Computed values

BaSr$_{3}$O$_{4}$ (Cmmm) / rev-vdW-DF2 / volume per atom: 18.2 A^3/atom
LiNO2 (Imm2) / r²SCAN / volume per atom: 9.9 A^3/atom
LuScIn2N4 (Cmmm) / PBEsol / volume per atom: 12.4 A^3/atom
Ba$_{3}$SSe$_{2}$ (Immm) / PBEsol / volume per atom: 34.0 A^3/atom
Sr$_{2}$LaFeO$_{6}$ (Fm$\bar{3}$m) / vdW-DF2 (remark: not the ground state) / volume per atom: 15.2 A^3/atom
MnCo$_{2}$Ni$_{2}$ (C2/m) / HISS (remark: doubtful) / volume per atom: 12.6 A^3/atom
LiBS$_{2}$ (I$\bar{4}$2d) / PBEsol / volume per atom: 14.5 A^3/atom
Al$_{2}$BAs$_{3}$ (P3m1), at 1.5 GPa / r²SCAN / volume per atom: 19.6 A^3/atom
Sc3GaN4 (I4/mmm) / r²SCAN / volume per atom: 11.0 A^3/atom
Cu$_{2}$Ga$_{2}$Ge (P$\bar{3}$m1) / LDA / volume per atom: 14.9 A^3/atom
BaCa$_{2}$ZnO$_{4}$ (Cmmm) / r²SCAN / volume per atom: 14.4 A^3/atom
BaPd$_{2}$Sn$_{2}$ (C2/m), +0.8% uniaxial strain along [100] / MACE-MPA-0 (machine-learned potential) / volume per atom: 26.3 A^3/atom
VCoSi (P$\bar{6}$2m) / r²SCAN / volume per atom: 11.9 A^3/atom [measured: VCoSi (Pnma): volume = 12.23 Å³/atom (293 K, diffraction)]
Ge$_{3}$Si (R3m), -1% biaxial strain in the (0001) plane / HSE12 / volume per atom: 21.6 A^3/atom
SrAsH (P2$_{1}$/m) / PBEsol / volume per atom: 21.4 A^3/atom
ScAlN$_{2}$ (P$\bar{4}$m2), +1% biaxial strain in the (001) plane / PET-OMat-S+D3(BJ) (machine-learned potential) / volume per atom: 12.4 A^3/atom